{"formula": "Br1 Ga1 I2", "sg": "C2/m", "case": "at 4.5 GPa", "xc": "rVV10", "remark": "without LO-TO splitting", "highest Γ-point phonon frequency [cm^-1]": 281}
{"formula": "In2BiSbO8", "sg": "Immm", "xc": "DFT (PBEsol)", "remark": "without LO-TO splitting", "highest Γ-point phonon frequency [cm^-1]": 697}
{"formula": "Au2 Cu1 Sn1", "sg": "R3m", "xc": "DFT (PBEsol)", "remark": "without LO-TO splitting", "highest Γ-point phonon frequency [cm^-1]": 188}
{"formula": "HfTiRu2", "sg": "Fm-3m", "case": "+2.4% biaxial strain in the (001) plane", "xc": "SevenNet-0 (machine-learned potential)", "remark": "without LO-TO splitting", "highest Γ-point phonon frequency [cm^-1]": 172}
{"formula": "Cu2 Ge1 Te3", "sg": "Imm2", "xc": "PET-MAD-S 1.6 (machine-learned potential)", "remark": "without LO-TO splitting", "highest Γ-point phonon frequency [cm^-1]": 216}
{"formula": "Fe1 Pd3 Zn2", "sg": "P4/mmm", "case": "on the lattice of Pd3FeCu2", "xc": "r2SCAN meta-GGA", "remark": "without LO-TO splitting", "highest Γ-point phonon frequency [cm^-1]": 233}
{"formula": "Bi1 Hf2 K1 O6", "sg": "P4mm", "xc": "DFT (PBEsol)", "remark": "without LO-TO splitting", "highest Γ-point phonon frequency [cm^-1]": 786}
{"formula": "Rh9 Ta2 Zr1", "sg": "P-3m1", "case": "-2% uniaxial strain along [11-20]", "xc": "DFT (PBEsol)", "remark": "without LO-TO splitting", "highest Γ-point phonon frequency [cm^-1]": 265}
{"formula": "K2 Li2 Sn1 Te4", "sg": "Fmm2", "case": "+2.4% biaxial strain in the (001) plane", "xc": "r2SCAN meta-GGA", "remark": "without LO-TO splitting", "highest Γ-point phonon frequency [cm^-1]": 342}
{"formula": "As1 Ni1 Ti1", "sg": "P63/mmc", "xc": "PET-OMat-S (machine-learned potential)", "remark": "without LO-TO splitting", "highest Γ-point phonon frequency [cm^-1]": 274}
{"formula": "TaAgCu4", "sg": "F-43m", "xc": "HSE06 hybrid DFT", "remark": "without LO-TO splitting", "highest Γ-point phonon frequency [cm^-1]": 352}
{"formula": "Ba1 O8 Ta2 Ti1", "sg": "P-3m1", "case": "on the lattice of BaTiV2O8", "xc": "PET-OMAD-S (machine-learned potential)", "remark": "without LO-TO splitting", "highest Γ-point phonon frequency [cm^-1]": 1059}
{"formula": "4H-SiC", "case": "+1.5% shear strain between [0001] and [1-100]", "xc": "non-SCC DFTB (tight binding)", "remark": "without LO-TO splitting", "highest Γ-point phonon frequency [cm^-1]": 804, "experiment": "unstrained SiC (3-layer polytype, F-43m): highest zone-centre phonon 795 cm⁻¹ (Raman)"}
{"formula": "Zr6AlGa2N3", "sg": "C2/m", "xc": "MACE-MPA-0 (machine-learned potential)", "remark": "without LO-TO splitting", "highest Γ-point phonon frequency [cm^-1]": 416}
{"formula": "K1 O3 Ti1", "sg": "C2/m", "xc": "DFT (PBEsol)", "remark": "without LO-TO splitting", "highest Γ-point phonon frequency [cm^-1]": 909}
{"formula": "Li1 O1", "sg": "P42/mnm", "case": "-3% biaxial strain in the (001) plane", "xc": "DFT (PBEsol)", "remark": "without LO-TO splitting", "highest Γ-point phonon frequency [cm^-1]": 879, "experiment": "unstrained Li1 O1 (P63/mmc): highest zone-centre phonon 788 cm⁻¹ (powder, Raman)"}
{"formula": "CH2As4", "sg": "Pm", "xc": "r2SCAN+D3(BJ)", "remark": "without LO-TO splitting", "highest Γ-point phonon frequency [cm^-1]": 3062}
{"formula": "CsPbSb", "sg": "P63mc", "xc": "DFT-LDA", "remark": "without LO-TO splitting", "highest Γ-point phonon frequency [cm^-1]": 149}
{"formula": "Hf3 In1 Mn2", "sg": "Cmmm", "xc": "optPBE-vdW", "remark": "without LO-TO splitting", "highest Γ-point phonon frequency [cm^-1]": 225}
{"formula": "As3 Ga1 In4 P2", "sg": "R3m", "xc": "vdW-DF2", "remark": "without LO-TO splitting", "highest Γ-point phonon frequency [cm^-1]": 280}
{"formula": "As1 Au1 K1 Rb1", "sg": "P21/m", "xc": "DFT (PBEsol)", "remark": "without LO-TO splitting", "highest Γ-point phonon frequency [cm^-1]": 212}
{"formula": "Pd1 V1", "sg": "Pmma", "case": "+1.5% uniaxial strain along [100], other dimensions held", "xc": "HSE06 hybrid DFT", "remark": "without LO-TO splitting", "highest Γ-point phonon frequency [cm^-1]": 223}
{"formula": "As1 In3 P1 Sb1", "sg": "P3m1", "xc": "r2SCAN meta-GGA", "remark": "without LO-TO splitting", "highest Γ-point phonon frequency [cm^-1]": 313}
{"formula": "Ge2 Hf1 O8 Zr1", "sg": "I-4m2", "case": "+1.5% biaxial strain in the (100) plane", "xc": "DFT (PBEsol)", "remark": "without LO-TO splitting", "highest Γ-point phonon frequency [cm^-1]": 865}